Calculated properties

Task: estimate the TPSS result for Fe2Se3 (R-3c).
Answer: calculated bandgap 0.00 eV

Q: What does r²SCAN give for Ba3GeTe4 (P4/mmm)?
A: The V/N is 40.5 Å3/atom.

When Nb (Im-3m) is measured, the volume is 18.07 Å³/atom (diffraction).
Q: What does PBEsol give for face-centered cubic Nb?
A: The V/N is 18.1 Å3/atom.

In the lab, AgC4N3 (Ima2) shows a = 8.008, b = 10.072, c = 6.228 Å (single crystal, 250 K, single-crystal X-ray diffraction, on the paper's own axes).
Q: What does r2SCAN+D3(BJ) give for AgC4N3 (Ima2)?
A: The lattice parameter a is 7.843 Å, the unit-cell parameter b is 9.508 Å, the unit-cell edge length c is 6.384 Å, the crystallographic density Dx is 2.762 g/cm3, the average distance from each atom to its closest neighbor is 1.312 Å and the d_min(Ag–first shell) is 2.108 Å.